Simulation summary

ordered LuW0.5Mo0.5 (P4mm), (100) in-plane biaxial strain of -3%; PET-MAD-S 1.6 (machine-learned potential); mean atomic volume: 20.4 Å3/atom
Al5W (R32), (10-10) in-plane biaxial strain of +2%; EAM (force field); mean atomic volume: 17.4 Å3/atom
HgIn4As4S (R3m); r2SCAN meta-GGA; mean atomic volume: 28.1 Å3/atom
Cu2In2MgS5 (Cm); r2SCAN meta-GGA; mean atomic volume: 21.6 Å3/atom
BaLiPt (P4/nmm); SOGGA; mean atomic volume: 23.1 Å3/atom
SSe2TeZn4 (Pm), Pm-ordered, unlike-pair fraction 46%; r2SCAN meta-GGA; mean atomic volume: 23.3 Å3/atom
Sc4Ag2AuAl (R-3m); HSE06 hybrid DFT; mean atomic volume: 19.9 Å3/atom
C4H10Cl2N10Zn (C2/c), (001) in-plane biaxial strain of +2.4%; rVV10; mean atomic volume: 11.2 Å3/atom; vs observed: unstrained C4H10Cl2N10Zn (C2/c): volume 11.06 Å³/atom (120 K, diffraction)